DFT results

According to r2SCAN+DMFT at 600 K with no U on the anions, Li5ReO5 [C2/m] (remark: as a metal, which may be false) has a DMFT optical conductivity integrated up to 0.5 eV, normalized to the band-structure value of 75 %, a visible light transmittance of a 10 nm film (DMFT) of 94.6 %, a DMFT-calculated solar-weighted absorptance of the optically smooth metal of 72 %, a DMFT-calculated linear absorption coefficient for 633 nm light of 2.9 per μm, a 633 nm optical reflectivity within DMFT of 28 % and a band gap in the paramagnetic state (DMFT optics) of 0.0 eV.
At the r2SCAN+DMFT at 600 K with no U on the anions level, Ti3WN4 [Pm-3m] shows a DMFT optical conductivity integrated up to 0.5 eV, normalized to the band-structure value of 90 %, a visible light transmittance of a 10 nm metal film (DMFT) of 52 %, an α<sub>sol</sub> (flat surface, DMFT) of 18.3 %, a DMFT-calculated linear absorption coefficient for 5000 nm light of 79.0 per μm, a 5000 nm optical reflectivity within DMFT of 97 % and a band gap in the paramagnetic state (DMFT optics) of 0.0 eV.
At the r2SCAN+DMFT at 600 K with no U on the anions level, monoclinic InIrO<sub>4</sub> [P2<sub>1</sub>/c] shows a DMFT optical conductivity integrated up to 0.5 eV, normalized to the band-structure value of 97 %, a visible light transmittance of a 10 nm film (DMFT) of 59.4 %, a DMFT-calculated solar-weighted absorptance of the optically smooth metal of 69 %, a DMFT-calculated linear absorption coefficient for 633 nm light of 23.6 per μm, a 633 nm optical reflectivity within DMFT of 26 % and a band gap in the paramagnetic state (DMFT optics) of 0.0 eV.
At the r2SCAN+DMFT at 600 K with no U on the anions level, hexagonal Ti<sub>4</sub>SnN<sub>3</sub> [P6<sub>3</sub>/mmc] shows a DMFT optical conductivity integrated up to 0.5 eV, normalized to the band-structure value of 96 %, a visible light transmittance of a 10 nm metal film (DMFT) of 29 %, an α<sub>sol</sub> (flat surface, DMFT) of 36.8 %, a DMFT-calculated linear absorption coefficient for 5000 nm light of 36.3 per μm, a 5000 nm optical reflectivity within DMFT of 90 % and a band gap in the paramagnetic state (DMFT optics) of 0.0 eV.
According to r2SCAN+DMFT at 600 K with no U on the anions, hexagonal Ti<sub>3</sub>SiN<sub>2</sub> [P6<sub>3</sub>/mmc] has a DMFT optical conductivity integrated up to 0.5 eV, normalized to the band-structure value of 107 %, a visible light transmittance of a 10 nm metal film (DMFT) of 26 %, an α<sub>sol</sub> (flat surface, DMFT) of 36.4 %, a DMFT-calculated linear absorption coefficient for 5000 nm light of 26.7 per μm, a 5000 nm optical reflectivity within DMFT of 85 % and a band gap in the paramagnetic state (DMFT optics) of 0.0 eV.
According to r2SCAN+DMFT at 600 K with no U on the anions, lithiated spinel LiTiO<sub>2</sub> has a DMFT optical conductivity integrated up to 0.5 eV, normalized to the band-structure value of 80 %, a visible light transmittance of a 10 nm metal film (DMFT) of 93 %, an α<sub>sol</sub> (flat surface, DMFT) of 61.9 %, a DMFT-calculated linear absorption coefficient for 5000 nm light of 27.3 per μm, a 5000 nm optical reflectivity within DMFT of 91 % and a band gap in the paramagnetic state (DMFT optics) of 0.0 eV.
According to r2SCAN+DMFT at 600 K with no U on the anions, cubic GdNi<sub>7</sub>O<sub>12</sub> [Im-3] has a DMFT optical conductivity integrated up to 0.5 eV, normalized to the band-structure value of 90 %, a visible light transmittance of a 10 nm metal film (DMFT) of 46 %, an α<sub>sol</sub> (flat surface, DMFT) of 60.2 %, a DMFT-calculated linear absorption coefficient for 5000 nm light of 27.1 per μm, a 5000 nm optical reflectivity within DMFT of 88 % and a band gap in the paramagnetic state (DMFT optics) of 0.0 eV.
At the r2SCAN+DMFT at 600 K with no U on the anions level, triclinic Li<sub>3</sub>ZnNb<sub>4</sub>O<sub>12</sub> [P1] shows a DMFT optical conductivity integrated up to 0.5 eV, normalized to the band-structure value of 89 %, a visible light transmittance of a 10 nm film (DMFT) of 92.4 %, a DMFT-calculated solar-weighted absorptance of the optically smooth metal of 83 %, a DMFT-calculated linear absorption coefficient for 633 nm light of 3.8 per μm, a 633 nm optical reflectivity within DMFT of 9 % and a band gap in the paramagnetic state (DMFT optics) of 0.0 eV.
At the r2SCAN+DMFT at 600 K with no U on the anions level, tetragonal HfMoN [P4/nmm] shows a DMFT optical conductivity integrated up to 0.5 eV, normalized to the band-structure value of 97 %, a visible light transmittance of a 10 nm film (DMFT) of 33 %, a DMFT-calculated solar-weighted absorptance of the optically smooth metal of 49 %, a DMFT-calculated linear absorption coefficient for 633 nm light of 45.5 per μm, a 633 nm optical reflectivity within DMFT of 45 % and a band gap in the paramagnetic state (DMFT optics) of 0.0 eV.
According to r2SCAN+DMFT at 600 K with no U on the anions, orthorhombic Li<sub>4</sub>Ti<sub>2</sub>O<sub>5</sub> [Cmmm] has a DMFT optical conductivity integrated up to 0.5 eV, normalized to the band-structure value of 78 %, a visible light transmittance of a 10 nm film (DMFT) of 92 %, a DMFT-calculated solar-weighted absorptance of the optically smooth metal of 59 %, a DMFT-calculated linear absorption coefficient for 633 nm light of 15.3 per μm, a 633 nm optical reflectivity within DMFT of 26 % and a band gap in the paramagnetic state (DMFT optics) of 0.0 eV.
According to r2SCAN+DMFT at 600 K with no U on the anions, ε-dititanium nitride [P4<sub>2</sub>/mnm] has a DMFT optical conductivity integrated up to 0.5 eV, normalized to the band-structure value of 92 %, a visible light transmittance of a 10 nm film (DMFT) of 25 %, a DMFT-calculated solar-weighted absorptance of the optically smooth metal of 47 %, a DMFT-calculated linear absorption coefficient for 633 nm light of 58.5 per μm, a 633 nm optical reflectivity within DMFT of 51 % and a band gap in the paramagnetic state (DMFT optics) of 0.0 eV.
At the r2SCAN+DMFT at 600 K with no U on the anions level, Ag2NiO2 [C2/m] shows a DMFT optical conductivity integrated up to 0.5 eV, normalized to the band-structure value of 67 %, a visible light transmittance of a 10 nm film (DMFT) of 45.1 %, a DMFT-calculated solar-weighted absorptance of the optically smooth metal of 53 %, a DMFT-calculated linear absorption coefficient for 633 nm light of 40.5 per μm, a 633 nm optical reflectivity within DMFT of 40 % and a band gap in the paramagnetic state (DMFT optics) of 0.0 eV. Experiment gives it a band gap of 0 eV (a metal, no gap).